compound	space group	method	remark	result	measured
Ca4SiN4	#14	r²SCAN	-	calculated lowest direct bandgap 1.85 eV	-
caesium antimony bromide	#164	r²SCAN+rVV10	-	calculated lowest direct bandgap 2.01 eV; calculated band gap in the presence of spin-orbit coupling 1.89 eV	optical gap = 2.3 eV (powder), optical gap = 2.52 eV (powder, absorption edge)
Rb2NaMoF6	#225	r²SCAN+U	-	calculated lowest direct bandgap 4.79 eV	-
potassium copper phosphate	#64	r²SCAN	-	calculated lowest direct bandgap 1.79 eV	-
Gd2Hf2O7	Fd-3m	r²SCAN	-	calculated lowest direct bandgap 3.99 eV; calculated band gap in the presence of spin-orbit coupling 3.93 eV	-
Sr3Ga3Ge2TaO14	#150	r²SCAN	-	calculated lowest direct bandgap 4.34 eV; calculated band gap in the presence of spin-orbit coupling 4.27 eV	-
SrHo2O4	#62	r²SCAN	4f levels left out	calculated lowest direct bandgap 4.28 eV	-
titanium(IV) fluoride	#62	r²SCAN+rVV10	-	calculated lowest direct bandgap 4.82 eV	-
RuSbO4	#109	r²SCAN	-	calculated lowest direct bandgap 0.85 eV; calculated band gap in the presence of spin-orbit coupling 0.35 eV	-
Ba2H3I	#164	r²SCAN	-	calculated lowest direct bandgap 3.13 eV; calculated band gap in the presence of spin-orbit coupling 2.75 eV	-
elpasolite cesium sodium lanthanum chloride	-	r²SCAN+rVV10	-	calculated lowest direct bandgap 5.40 eV	-
post-perovskite CaPtO3	-	r²SCAN	-	calculated lowest direct bandgap 1.77 eV; calculated band gap in the presence of spin-orbit coupling 1.71 eV	-